Simulation summary

[Stillinger-Weber (force field)] HgZn3Te4 (space group Cm): volume per atom = 29.6 Å^3/atom
[revTPSS] CsCaScF6 (space group P-6): ΔEf = -3.55 eV/atom
[hybrid DFT (HSE06)] MgGeN2 (space group R-3m): calculated energy gap = 3.76 eV; vs expt.: MgGeN2 (Pna21): band gap 4.28 eV (film, optical transmittance)
[DFT-PBEsol] TiRhAl2 (space group P-6m2): ΘD (elastic) = 491.3 K
[BLYP] Mg5PdIn (space group P4/mmm): volume per atom = 22.4 Å^3/atom
[hybrid DFT (HSE06)] Tl6WO12 (space group R-3), in the unit cell of La6WO12: nearest-neighbor distance averaged over all atoms = 2.035 Å, average Tl-site bond length (7 nearest neighbors) = 2.497 Å
[DFT (r2SCAN)] Zn4S3O (space group P-43m) (remark: doubtful): isotropic average of the lattice thermal conductivity tensor at 300 K = 20.74 W/m-K, average lattice thermal conductivity of the isotopically pure crystal at 300 K = 21.79 W/m-K
[HSE03+SOC] BaZnGa2Al (space group I-4m2), -2% axial strain in the [001] direction: mean density of states in a window of roughly ±0.2 eV centred on EF = 0.301 states/eV per atom, strain-induced change in total energy = 2.252 meV per atom, applied uniaxial stress (σ > 0 for tension) = -1.512 GPa
[TPSS] Sn2GeSi5 (space group P3m1): volume per atom = 24.3 Å^3/atom
[SG4] Zr2Si2TeSe (space group P4mm) (remark: doubtful: it relaxed to a cell whose proportions differ from the given one's by over 8%): volume per atom = 19.3 Å^3/atom
[PET-MAD-S 1.6 (machine-learned potential)] YPt2Sn (space group Fm-3m) (remark: without LO-TO splitting): top zone-centre optical mode = 170 cm^-1
[DFT-PBEsol] AlGaSe5 (space group I-4): C33 = 95.44 GPa, C44 = 19.84 GPa, Poisson's ratio (Voigt–Reuss–Hill average) = 0.152, speed of sound (longitudinal, polycrystalline) = 3.435 km s⁻¹, aggregate shear-wave velocity VS = 2.201 km s⁻¹, ΘD (elastic) = 250.4 K
[PBEsol+DMFT] CsNaMoCl6 (space group P312), -2.4% biaxial strain in the (0001) plane: largest screened d-shell local moment in the paramagnetic phase = 1.864 Bohr magnetons, largest unscreened (instantaneous) d-shell local moment = 2.257 Bohr magnetons
[PET-OMat-S (machine-learned potential)] HfAu6Ga (space group P4/mmm) (remark: doubtful: it relaxed to a cell whose proportions differ from the given one's by over 8%): C44 = 25.53 GPa, Poisson's ratio (Voigt–Reuss–Hill average) = 0.460, speed of sound (longitudinal, polycrystalline) = 2.775 km s⁻¹, aggregate shear-wave velocity VS = 0.759 km s⁻¹, ΘD (elastic) = 97.78 K
[HSE06+D3(BJ)] ZrSeTe (space group P-3m1): softest optical mode frequency at q = 0 (negative if unstable) = 33.84 cm^-1
[DFT-PBEsol] CoNi2Zn3 (space group P4/mmm): C33 = 223.7 GPa, C44 = 128.8 GPa, Poisson's ratio (Voigt–Reuss–Hill average) = 0.358
[SOGGA11] CdHgSe2 (space group P3m1): calculated minimum direct energy gap = 0.625 eV
[PET-OMat-S (machine-learned potential)] cubic CdSe (space group F-43m): isotropic average of the lattice thermal conductivity tensor at 300 K = 9.992 W/m-K, average lattice thermal conductivity of the isotopically pure crystal at 300 K = 10.28 W/m-K; vs expt.: CdSe (P63mc): thermal conductivity 9 W/(m K) (295 K)
[hybrid DFT (HSE06)] KRbTl2O2 (space group Cm), biaxially strained by -0.8% in the (010) plane: calculated energy gap = 1.92 eV
[DFT-PBEsol] Ga3AlP2Sb2 (space group Cmm2), +3% axial strain in the [001] direction (remark: without LO-TO splitting): top zone-centre optical mode = 382 cm^-1
[DFT-PBEsol] AcSCl (space group F-43m), ε_biax = +1% in the (111) plane, all other strains zero: softest optical mode frequency at q = 0 (negative if unstable) = 149.9 cm^-1, mean clamped-ion dielectric constant = 4.809, isotropically averaged refractive index n(λ → ∞) = 2.193, ne − no = -0.001
[DD-r²SCANH] KPbIrH6 (space group P3m1): calculated minimum direct energy gap = 3.796 eV
[DFT (LDA)] Hg2GeSiBi4 (space group I-4) (remark: without LO-TO splitting): top zone-centre optical mode = 284 cm^-1
[DD-RSH-CAM] BeZnGe2As4 (space group I-4), +4.5% [100]/[001] shear strain: calculated minimum direct energy gap = 1.331 eV